Computed values

When MoVSe4 (#187) is calculated with LDA, the largest atomic spin magnetic moment is 0.313 μB.

When digallium pentatelluride (#87) (applied [001]–[110] shear of +2.4%) is calculated with SCAN, the calculated min. direct gap is 1.255 eV. In the lab, Ga2Te5 (I4/m) shows a smallest direct gap of 1.36 eV (film, optical absorption corrected for scattering).

When Mg2SnPbPAs3 (P1) is calculated with LAK, the V/N is 28.7 A^3/atom.

We ran MACE-MPA-0 (machine-learned potential) on CaZrSn2O7 (#5) and found that its Voigt–Reuss–Hill shear modulus is 32.01 GPa, its VRH Young's modulus is 86.27 GPa, its Hill-averaged Poisson ratio is 0.348, its isotropic aggregate V_P is 5.460 km/s, its shear sound speed (polycrystalline) is 2.639 km/s and its Debye temperature from elastic constants is 352.0 K.

We ran PBEsol on Ba2VO4 (#139) and found that its enthalpy of formation is -2.78 eV/atom.

When CdSnZn2Te4 (I-4) (-1.5% uniaxial strain along [001]) is calculated with PBEsol, the V/N is 33.0 A^3/atom.

When Zn2Hf2S5O (P1) is calculated with MACE-MPA-0 (machine-learned potential), the Debye temperature from elastic constants is 281.6 K.

When Cu6InSn (#187) is calculated with r2SCAN, the V/N is 13.9 A^3/atom.

We ran optB88-vdW on LiVSe3 (#8) and found that its V/N is 25.2 A^3/atom.

When YNi4Sn (#65) is calculated with r2SCAN, the calculated band gap is 0.00 eV.

We ran PBEsol on Hf2PdAu3 (P4mm) and found that its V/N is 17.6 A^3/atom.

When BN (P-6m2) (+0.5% uniaxial strain along [0001]) is calculated with GFN1-xTB (tight binding) (remark: without LO-TO splitting), the highest Γ-point phonon frequency is 1255 cm⁻¹. As measured, unstrained BN (hexagonal, AA' stacking, P63/mmc) has a highest zone-centre phonon of 1367 cm⁻¹ (infrared spectroscopy).